- Ti3VC3 (Cmcm), (010) surface, ending in Ti over Ti2C3: r2SCAN work function Φ 4.07 eV
- Ba2TiO4 (P21/c), Nb on Ti's site: HSE06 emission bandwidth at 300 K for hole capture by a center of charge 0 0.77 eV
- Sr3Hf2O7(110) surface (Ccce, No. 68), top layer O (out of SrO2), then SrO (out of SrO2) and HfO, from the bulk band edges: HSE06 electron affinity (EA) 0.79 eV
- VOF3 (P21/c, No. 14): r2SCAN+rVV10 cell volume per atom 11.8 Å3/atom; vs measured: volume = 13.02 Å³/atom (183 K, diffraction)
- Sr2Sc2(B2O5)(BO3)2 (P-1, No. 2), lithium incorporated on the strontium sublattice: r2SCAN with HSE06 band edges (remark: further charges may be stable) unpaired electron number in the q = 0 state 1, unpaired electron number in the q = -1 state 0.00
- SrZr0.5Sn0.5O3 (Pnma, No. 62), random substitutional alloy: r2SCAN average first-neighbour Zr–O interatomic distance 2.09 Å, average first-neighbour Sn–O interatomic distance 2.07 Å
- beta-K2CO3, copper at an interstitial site: r2SCAN with HSE06 band edges emission bandwidth at 300 K for hole capture by a center of charge -1 0.66 eV
- Y2ScN3 (P-3m1, No. 164), nitrogen monovacancy, 2d (1/3, 2/3, z) with z = 0.85: r2SCAN with HSE06 band edges (remark: further charges may be stable; Its formation energy is below zero at every Fermi level, so either the crystal takes up this defect in bulk, or a competing phase that would limit it isn't listed) unpaired electron number in the q = +3 state 0.00, unpaired electron number in the q = +2 state 1
- BaMgGe (P4/nmm, No. 129), neutral magnesium monovacancy, Mg-rich limit: r2SCAN energy of formation with atoms fixed at their unrelaxed positions 2.23 eV
- Pb3Bi2S6 (C2/m), (001) surface, ending in S over Pb: r2SCAN+rVV10 surface energy averaged over both terminations 0.33 J m⁻², tensile surface stress averaged over both faces and all in-plane directions -0.3 N/m
- β-Ga2Se3 (Cc, No. 9), antisite gallium on the selenium sublattice, Wyckoff position 4a (0.13, 0.41, 0.36): r2SCAN with HSE06 band edges (remark: further charges may be stable) zero-phonon line for hole capture in charge state 0 1.26 eV, Franck-Condon shift d_FC for capture of a hole by a center of charge 0 0.34 eV, mean energy of the phonons coupled to hole capture by a centre of charge 0 18 meV, classical activation energy for non-radiative capture of a hole by the defect with charge 0 0.63 eV, emission maximum assuming radiative hole capture by a center of charge 0 0.92 eV, emission bandwidth at 300 K for hole capture by a center of charge 0 0.32 eV
- Mg6ZrO8(100) surface (Fm-3m, No. 225), top layer Mg2ZrO4, then O, from the bulk band edges: HSE06 electron affinity (EA) -0.25 eV